DFT results

1. orthorhombic Zn₂SnO₄ in Pbam, +0.5% biaxial strain in the (001) plane: rigid-ion Morse (force field) volume 11 Å3/atom
2. chalcopyrite MgSiP₂: HSE06@PBE computed energy band gap 2.0 eV; vs experimental value: band gap 2.34 eV (chalcopyrite, UV-vis-NIR transmittance)
3. monoclinic HfW₂ZrO₈ in P2/m: PBEsol formation energy from the elements -2.6 eV atom⁻¹
4. tetragonal ordered In₀.₅Al₀.₅Sb in P4̄m2, +1% uniaxial strain along [100], other dimensions held: PBEsol (remark: without LO-TO splitting) ω_max(Γ) 304 cm^-1
5. tetragonal ZnIn₂S₄ in I4̄, on the lattice of ZnGa2S4: r2SCAN computed min. direct gap 2.224 eV; vs experimental value: unstrained ZnIn2S4 (hexagonal, P63mc): optical gap 2.44 eV (powder, hydrothermal flower-like particles about 1 um across, approximate value, UV-vis diffuse reflectance)
6. α-PbO2-type TiO₂: optB88-vdW hole effective mass (harmonic mean over directions) 1.143 m_e; vs experimental value: TiO2 (anatase, I41/amd): hole mass 0.8 m_e (298 K)
7. tetragonal RbZr₂PCl₆ in P4/mmm: LDA (remark: doubtful: it includes the strain energy of another functional's geometry) formation energy from the elements -1.2 eV atom⁻¹
8. rhombohedral Bi₂RuFeO₆ in R3, +6.75% shear strain between [1-100] and [0001]: HSE03 (remark: doubtful) maximum spin magnetic moment on a single atom 4.119 μ_B
9. YLuO3 in P3m1, +2.4% uniaxial strain along [0001], other dimensions held: HSE06@PBE computed energy band gap 6.1 eV
10. NiAs-type PtSb: MACE-MPA-0 (machine-learned potential) (remark: without LO-TO splitting) ω_max(Γ) 156 cm^-1
11. monoclinic PtNi₃Ge₂Si₂ in Pm, +3.6% biaxial strain in the (100) plane: r2SCAN computed energy band gap 0.0 eV
12. Ni3TeO6 in R3, spins ferromagnetic: r2SCAN formation energy from the elements -1.2 eV atom⁻¹; vs experimental value: Ni3TeO6 (R3): formation enthalpy -1265 kJ/mol (powder, 298 K, transpiration vapour pressure)
13. NbWSe3S, sheet: PBEsol lattice parameter a 6.632 angstrom, length of lattice vector b 11.52 angstrom, mean nearest-neighbour distance 2.480 angstrom, thickness excluding van der Waals radii 3.391 angstrom, minimum first-shell distance around S 2.404 angstrom, longest center-to-vertex distance in the S coordination polyhedron 2.451 angstrom
14. Hf2GeSiO8 in C2: MACE-MPA-0 (machine-learned potential) (remark: without LO-TO splitting) ω_max(Γ) 977 cm^-1
15. monoclinic GeSiN₂O in P2₁, -0.75% biaxial strain in the (100) plane: revPBE+D3(BJ)-ATM effective mass of electrons 0.43 m_e
16. HfSSe in P21/m, +0.8% uniaxial strain along [001]: SevenNet-l3i5+D3(BJ) (machine-learned potential) E_strained − E_unstrained 0.434 meV per atom, tension-positive uniaxial stress 0.766 GPa
17. orthorhombic Sc₃MnO₆ in Cmc2₁: r2SCAN total magnetic moment per atom 0.0 μB/atom
18. CuAu-ordered Ga₀.₅Al₀.₅N, -1.5% uniaxial strain along [001]: PBE E_strained − E_unstrained 1.317 meV per atom, tension-positive uniaxial stress -2.414 GPa
19. Ag2I3 in R-3c, at 1.5 GPa: LDA (remark: doubtful: it relaxed to a cell whose proportions differ from the given one's by over 8%) N(E) within ~0.2 eV of EF 0.898 states/eV per atom
20. cubic MgCdGa₄O₈ in F4̄3m, -2% uniaxial strain along [110]: AM05 effective mass of electrons 0.24 m_e
21. hexagonal NiPd in P6̄m2: PBE volumetric mass density 10.23 g cm⁻³, mean nearest-neighbour distance 2.631 angstrom, lattice parameter a 2.703 angstrom, length of lattice vector c 4.236 angstrom, average nearest-neighbor distance at the 12-coordinate Pd site 2.667 angstrom
22. orthorhombic SnS in Pnma: PET-MAD-S 1.6 (machine-learned potential) bulk elastic modulus 26 GPa; vs experimental value: bulk modulus 36.6 GPa (synchrotron powder XRD under pressure)
23. monoclinic NaBO₂ in P2₁/c: PBEsol effective mass of electrons 0.60 m_e
24. calcite-type SrCO3 in R-3c, +1.5% uniaxial strain along [1-100]: PBEsol (remark: doubtful) hole effective mass (harmonic mean over directions) 2.453 m_e
25. monoclinic SnGeSiN₄ in Pm, +1.5% biaxial strain in the (100) plane: PBE E_strained − E_unstrained 4.815 meV per atom, average in-plane normal stress (+ tensile, − compressive) 3.971 GPa
26. face-centered cubic Cd: PET-OMat-S (machine-learned potential) volume 23 Å3/atom; vs experimental value: Cd (P63/mmc): volume 21.59 Å³/atom (diffraction)
27. Zr3Mo3GaSn in R3, at 3 GPa: PBEsol lattice parameter a 7.385 angstrom, length of lattice vector c 8.931 angstrom, volumetric mass density 8.857 g cm⁻³, mean nearest-neighbour distance 2.627 angstrom, minimum first-shell distance around Sn 2.870 angstrom, longest center-to-vertex distance in the Sn coordination polyhedron 2.982 angstrom
28. Pt2Al3 in P-3m1, -1.6% biaxial strain in the (0001) plane: PBEsol lattice parameter a 4.140 angstrom, length of lattice vector c 5.247 angstrom, volumetric mass density 10.05 g cm⁻³, mean nearest-neighbour distance 2.516 angstrom, minimum first-shell distance around Pt 2.508 angstrom, longest center-to-vertex distance in the Pt coordination polyhedron 2.962 angstrom; vs experimental value: unstrained Pt2Al3 (Ni2Al3 type, P-3m1): a = 4.208, c = 5.172 Å; unstrained Pt2Al3 (phase not stated): density 9.862 g/cm³ (phase stable below 1794 K, X-ray)
29. α-quartz GeO₂, +2.4% biaxial strain in the (0001) plane, other dimensions held: mBJ computed energy band gap 5.8 eV; vs experimental value: unstrained GeO2 (hexagonal, quartz type, P3121): band gap 6.6 eV
30. Tl6SeO6 in R-3: PBE volume 19 Å3/atom
31. tetragonal ordered AuCl₀.₅Br₀.₅ in I4₁md, -1.2% biaxial strain in the (001) plane: SevenNet-0+D3(BJ) (machine-learned potential) E_strained − E_unstrained 0.643 meV per atom, average in-plane normal stress (+ tensile, − compressive) -0.352 GPa
32. antifluorite Mg₂Pb: vdW-DF-cx longitudinal wave speed cL in a polycrystal 3.821 km s⁻¹, shear sound speed (polycrystalline) 2.224 km s⁻¹, ΘD (elastic) 244.2 K; vs experimental value: Debye temperature 244 K (300 K)